Computed values

[PBEsol+SOC] HfCuGe2 (P4/nmm): electron-phonon interaction constant λel-ph = 0.42, relative contribution of the three lowest phonon branches to λ = 16 %, superconducting critical temperature Tc = 0.42 K, Tc (anisotropic) = 0.49 K, McMillan Tc = 0.48 K, Allen–Dynes Tc = 0.48 K [measured: superconducting temperature 0.6 K]
[r2SCAN] CsZnBP2O8 (P-1): vib. free energy (50 K) = 96 meV per atom, vib. free energy (100 K) = 93 meV per atom, vib. free energy (200 K) = 83 meV per atom, vib. free energy (298 K) = 67 meV per atom, vib. free energy (600 K) = -12 meV per atom, vib. free energy (1000 K) = -167 meV per atom
[r2SCAN] Sr2CoN2 (I4/mmm), at 300 K: lattice thermal conductivity (kL) = 7.7 W/mK, phonon thermal conductivity of the isotopically pure crystal = 7.8 W/mK, κph with boundary scattering for 100 nm grains = 5.6 W/mK, lattice component of thermal diffusivity = 4.0 mm²/s, CV/V = 1.92 MJ/(m³ K), heat-capacity-weighted anharmonic linewidth (% of frequency) = 1.8
[r2SCAN] AlCmO3 (R-3c), at 600 K: Λ_median of heat-carrying phonons = 1.4 nm, median speed of heat-carrying phonons = 2.9 km s⁻¹, median relaxation time τ of the heat carriers = 0.42 ps